DFT results

| Formula | Symmetry | System | Method | Result | measured |
|---|---|---|---|---|---|
| zinc-blende BeS | - | - | r2SCAN+rVV10 | formation energy per atom -1.24 eV atom⁻¹ | formation enthalpy -55.8 kcal/mol (298 K) |
| Y₃Cu₃Sb₄ | #220 | - | DFT (PBEsol) | volume 21.1 Å³ per atom | - |
| Li₂GeO₃ | #36 | - | HSE06 hybrid DFT | calculated minimum vertical gap between the valence and conduction bands 5.72 eV | optical gap 6.0 eV |
| BaTi(PO₄)₂ | #15 | - | r2SCAN meta-GGA | bulk modulus B 67 GPa | - |
| BaBi2Ta2O9 | I4/mmm | (103) surface | r2SCAN meta-GGA | surface formation energy 0.99 J/m^2 | - |
| Y₂Ir₃Si(112̄6) surface | #166 | - | r2SCAN meta-GGA | surface formation energy 1.80 J/m^2 | - |
| ZrNiAl-type LaPtSn | - | - | r2SCAN, with independent particles | optical constant k of the film at 193 nm 2.24; optical constant n of the film at a wavelength of 193 nm 1.18; thickness for OD 3 at 193 nm 50 nm | - |
| AgNO3 | R3c | - | rev-vdW-DF2 | net spin moment 0.00 μ_B/atom | - |
| RbCeCuSe₃ | #63 | - | HSE06 hybrid DFT | calculated energy band gap 1.64 eV | - |
| LaPd5 | P6/mmm | (21-30) surface | DFT (PBEsol) | surface formation energy 1.59 J/m^2 | - |
| MnFe₂Co₃ | #164 | - | r2SCAN meta-GGA | net spin moment 2.33 μ_B/atom | - |
| Ag2HgSiTe4 | I-42m | - | HSEsol | net spin moment 0.00 μ_B/atom | - |
| MgZr2Ga2 | P4/mbm | - | isotropic Eliashberg theory in r2SCAN | Tc (iso. Eliashberg, r2SCAN, incl. any SOC correction) 0.0 K | - |
| tetragonal LiBO₂ | - | - | Boltzmann equation in r2SCAN | coherence fraction κC/(κP + κC) at room temperature from r2SCAN BTE calculations 1.34 %; max-to-min anisotropy ratio of the phonon thermal conductivity at room temperature from r²SCAN BTE calculations 1.09; lattice thermal conductivity along the least conductive direction at room temperature (BTE, r2SCAN) 34.55 W/m-K; ⟨Γ/ω⟩ (phonon BTE, r2SCAN, 300 K) 0.78 %; BTE-calculated mean phonon thermal conductivity κph at room temperature using the r²SCAN functional 35.58 W/m-K | - |
| KLi₂As | #59 | - | r2SCAN+rVV10 | bulk modulus B 23 GPa | - |
| BaIrIn6 | P4/mmm | - | Meep, on r2SCAN | wire-grid polarisation extinction ratio for 193 nm light 9.3 dB; pass-axis transmittance of the wire grid at 193 nm 26 % | - |